r²SCAN predicts that Li2CaAu3 (space group P63/mmc) has a ΔEf of -0.63 eV atom⁻¹.

r²SCAN predicts that orthorhombic ZrGe2 (space group Fddd) has a ΔEf of -0.54 eV atom⁻¹.

r2SCAN+rVV10 predicts that orthorhombic KSr2TaO5 (space group Immm) has a ΔEf of -3.05 eV atom⁻¹.

r²SCAN gives Ba2VSi2O8 (space group P4bm) a ΔEf of -3.14 eV atom⁻¹.

r2SCAN+rVV10 predicts that pyrochlore Y2Ti2O7 (space group Fd-3m) has a ΔEf of -3.71 eV atom⁻¹. In experiments on it, the formation enthalpy is -3870 kJ/mol (powder, 298.15 K, oxide melt solution calorimetry).

r²SCAN predicts that trigonal NaMg3Ga8 (space group P3m1) has a ΔEf of -0.07 eV atom⁻¹.

r2SCAN+rVV10 predicts that orthorhombic CsTmCdTe3 (space group Cmcm) has a ΔEf of -1.28 eV atom⁻¹.

r²SCAN predicts that monoclinic CuIn2Se3I (space group Cm) has a ΔEf of -0.59 eV atom⁻¹.

r2SCAN+U predicts that monoclinic Li5Fe7O12 (space group C2) has a ΔEf of -1.84 eV atom⁻¹.

r²SCAN gives monoclinic MnCo4Sn6 (space group Cm) a ΔEf of 0.08 eV atom⁻¹.

r2SCAN+rVV10 predicts that orthorhombic Cs2Ag2ZrTe4 (space group C222) has a ΔEf of -0.94 eV atom⁻¹.

r2SCAN+rVV10 gives monoclinic Na3ErBr6 (space group P21/c) a ΔEf of -1.92 eV atom⁻¹.

HSE06 gives tetragonal Cd2SnSiP4 (space group I-4) a ΔEf of -0.21 eV atom⁻¹.

r²SCAN gives rhombohedral CaBiO3 (space group R3) a ΔEf of -2.01 eV atom⁻¹.

HSE06 predicts that monoclinic InGa2Te3 (space group C2/m) has a ΔEf of -0.45 eV atom⁻¹.

r2SCANh predicts that monoclinic AgCuSe2 (space group P21/c) has a ΔEf of -0.12 eV atom⁻¹.